Computed values

We ran PET-OMAD-S (machine-learned potential) on hcp strontium in P6₃/mmc (remark: without LO-TO splitting) and found that its highest optical phonon frequency at Γ is 97 cm-1.

We ran PET-OMAD-S (machine-learned potential) on LuZrGe in P4/nmm (remark: without LO-TO splitting) and found that its highest optical phonon frequency at Γ is 239 cm-1.

We ran r2SCAN on ZrCr₅Ga₂ in P4̄m2 (remark: without LO-TO splitting) and found that its highest optical phonon frequency at Γ is 334 cm-1.

We ran PET-OMat-S+D3(BJ) (machine-learned potential) on Zr₃S₂Se₄ in R3 (uniaxially strained by +2% along [0001]) (remark: without LO-TO splitting) and found that its highest optical phonon frequency at Γ is 306 cm-1.

We ran r2SCAN on rock-salt AgCl in Fm-3m (-0.8% uniaxial strain along [111]) (remark: without LO-TO splitting) and found that its highest optical phonon frequency at Γ is 117 cm-1. Experiment gives unstrained AgCl (Fm-3m) a highest zone-centre phonon of 119 cm⁻¹ (25 K, far-infrared reflection).

We ran PBEsol on Al8PAs5Sb2 in R3m (remark: without LO-TO splitting) and found that its highest optical phonon frequency at Γ is 429 cm-1.

We ran MACE-MPA-0 (machine-learned potential) on MgZn₃O₄ in P4̄m2 (remark: without LO-TO splitting) and found that its highest optical phonon frequency at Γ is 568 cm-1.

We ran PBEsol on In₃AsS₃ in Cm (uniaxially strained by +4.5% along [001]) (remark: without LO-TO splitting) and found that its highest optical phonon frequency at Γ is 334 cm-1.

We ran r2SCAN on TaZnAl₂ in I4̄m2 (remark: without LO-TO splitting) and found that its highest optical phonon frequency at Γ is 373 cm-1.

We ran r2SCAN on SrCa2SSe2 in Immm (remark: without LO-TO splitting) and found that its highest optical phonon frequency at Γ is 225 cm-1.

When BeOsSn in I4mm is calculated with PET-OMat-S (machine-learned potential) (remark: without LO-TO splitting), the highest optical phonon frequency at Γ is 437 cm-1.

We ran HSE06 on Sc₂ZrGa in P4/mmm (remark: without LO-TO splitting) and found that its highest optical phonon frequency at Γ is 205 cm-1.

When BeIn2SnAs2P2 in C2 (at 2 GPa) is calculated with PET-OMat-S (machine-learned potential) (remark: without LO-TO splitting), the highest optical phonon frequency at Γ is 549 cm-1.

When Na2PdO2 in R-3m is calculated with PBEsol (remark: without LO-TO splitting), the highest optical phonon frequency at Γ is 389 cm-1.

We ran r2SCAN on MgZnSn₂As₄ in Pc (remark: without LO-TO splitting) and found that its highest optical phonon frequency at Γ is 297 cm-1.

We ran MACE-MPA-0 (machine-learned potential) on La2MnCoSi6 in Amm2 (-2.25% biaxial strain in the (001) plane) (remark: without LO-TO splitting) and found that its highest optical phonon frequency at Γ is 350 cm-1.